Computed values

α-gallium oxide, at 1.5 GPa | DFT (PBEsol) | average volume per atom 9.6 Å³ per atom; vs lab value: Ga2O3 (C2/m) at ambient pressure: volume = 10.44 Å³/atom (273 K, diffraction)
SnGeCO in R3m | DFT (PBE) (remark: doubtful: the gap is so narrow that the bands may be inverted) | electron effective mass m* 0.23 m0
La$_2$TiBiO$_6$ in R3 | DFT (PBEsol) (remark: doubtful: it includes the strain energy of another functional's geometry) | formation energy from the elements -2.68 eV atom⁻¹
Sr$_2$ZrRuO$_6$ in I4/m, -3% biaxial strain in the (001) plane | DFT (PBEsol) (remark: doubtful: the average over energy may be far from the value at the Fermi level itself, and can even change the other way) | electronic DOS in a window of about ±0.2 eV centered on the Fermi energy 0.274 states/eV per atom
tungsten phosphide (WP) in P$\bar{6}$m2 | DFT (r2SCAN) | formation energy from the elements -0.41 eV atom⁻¹
rock-salt silver bromide, at 3 GPa | DFT (PBEsol) | theoretical band gap 0.81 eV; vs lab value: AgBr (Fm-3m) at ambient pressure: band gap = 2.7 eV (indirect)
GeSi9C2 in Pm, +2% uniaxial strain along [100] | PET-OMAD-S (machine-learned potential) | strain energy 3.255 meV/atom | axial stress under uniaxial loading (tensile positive) 3.143 GPa
In4AlP2Sb3 in R3m, +1.5% biaxial strain in the (0001) plane | DFT (PBEsol) | theoretical band gap 0.00 eV
Ga3PAsSb in P3m1 | DFT (PBE) | wavenumber of the lowest-lying optical phonon at the Brillouin zone centre (negative if imaginary) 45.21 cm-1
CdHgS$_2$ in P3m1, +1% uniaxial strain along [0001] | DFT (PBE) | wavenumber of the lowest-lying optical phonon at the Brillouin zone centre (negative if imaginary) 31.62 cm-1
Tl$_2$BrI in P4/mmm | PET-MAD-S 1.6 (machine-learned potential) | elastic stiffness coefficient c$_{44}$ 11.28 GPa
Ir$_2$NiAgAl$_8$ in C222 | DFT (PBEsol) | formation energy from the elements -0.41 eV atom⁻¹
In$_2$GeSiO$_7$ in Cm, +0.75% biaxial strain in the (100) plane | DFT (PBE) | wavenumber of the lowest-lying optical phonon at the Brillouin zone centre (negative if imaginary) 96.77 cm-1
GaAl$_2$B$_2$N$_5$ in R3m, R3m order with 0% unlike pairs | SevenNet-l3i5 (machine-learned potential) | average volume per atom 9.0 Å³ per atom
HfFe$_6$Ga$_6$ in Immm, +1.5% biaxial strain in the (001) plane | DFT-LDA | electronic DOS in a window of about ±0.4 eV centered on the Fermi energy 0.686 states/eV per atom | spin polarisation in the vicinity of the Fermi level -27.50 % | largest local spin magnetic moment μ$_{spin}$ 1.685 μB | strain energy 5.872 meV/atom | average in-plane stress (tensile positive) 4.993 GPa
Ag6InSn in P4/mmm | PET-OMAD-S (machine-learned potential) (remark: without LO-TO splitting) | highest-frequency Γ mode without LO–TO splitting 160 cm-1
MgZn$_2$S$_3$ in Cc | DFT (PBEsol) | theoretical band gap 2.37 eV
β-tin nitride, started as P63 | MACE-MPA-0 (machine-learned potential) | ΔE (vs. P63/m phase) 0.00 meV/atom
Sn$_6$SiO$_8$ in P6$_3$mc, -0.5% uniaxial strain along [0001] | DFT (PBE) | strain energy 0.141 meV/atom | axial stress under uniaxial loading (tensile positive) -0.303 GPa
ScBN2 in Pna21 | PET-OMAD-S (machine-learned potential) | formation energy from the elements -1.30 eV atom⁻¹
CrNbO4 in Cmmm, +2.25% uniaxial strain along [010], other dimensions held | hybrid DFT (HSE06) | total magnetic moment per atom 0.50 Bohr magnetons per atom
Ti$_3$GeO$_8$ in Cmmm, -1.2% biaxial strain in the (010) plane | GFN1-xTB (tight binding) | directionally averaged hole effective mass (harmonic mean) 1.168 m0 | strain energy 3.586 meV/atom | average in-plane stress (tensile positive) -5.268 GPa
tetragonal germanium disulfide in I$\bar{4}$2d | DFT (r2SCAN) | formation energy from the elements -0.41 eV atom⁻¹; vs lab value: GeS2 (phase not stated): formation enthalpy = -0.4332 eV/atom (298 K)
Sn2GeSiO8 in Pmmm | DFT (PBE) | average volume per atom 10.8 Å³ per atom
Cu$_2$CoMnO$_4$ in I$\bar{4}$m2, +1% biaxial strain in the (001) plane | DFT (PBEsol) | total magnetic moment per atom 0.58 Bohr magnetons per atom
Sc$_2$Ge$_2$O$_5$ in P$\bar{3}$m1 | rVV10 | cell length a 3.283 Å | unit cell dimension c 12.85 Å | volumetric mass density 4.362 g/cm^3 | average nearest-neighbour interatomic distance 2.220 Å
InB$_2$P$_3$ in Cmcm | rev-vdW-DF2 | formation energy from the elements 0.30 eV atom⁻¹
ScIn$_2$GaN$_4$ in Cm | DFT (PBE) | theoretical band gap 1.06 eV
alpha-silver aluminate, -1.2% uniaxial strain along [0001] | DFT (PBEsol) | cell length a 2.889 Å | unit cell dimension c 18.05 Å | volumetric mass density 6.370 g/cm^3 | average nearest-neighbour interatomic distance 1.954 Å | min. Al–1NN distance 1.916 Å | largest Al–ligand distance in the first coordination shell 1.916 Å; vs lab value: unstrained AgAlO2 (R-3m): a = 2.89, c = 18.27 Å
tantalum pentoxide (Ta$_2$O$_5$) in Cm, +3% shear strain between [100] and [010] | DFT-LDA (remark: doubtful: the differences between the cells may be largely numerical noise or rounding) | directionally averaged hole effective mass (harmonic mean) 2.161 m0
In$_2$AlGaAs$_4$ in Pm, +1.5% uniaxial strain along [100], other dimensions held | DFT (PBEsol) | average nearest-neighbour interatomic distance 2.510 Å | min. Al–1NN distance 2.465 Å | largest Al–ligand distance in the first coordination shell 2.486 Å
Cu$_2$NBr in P$\bar{4}$m2 | DFT (PBEsol) | electronic DOS in a window of about ±0.2 eV centered on the Fermi energy 0.570 states/eV per atom | mean Fermi speed 4.621 10⁵ m/s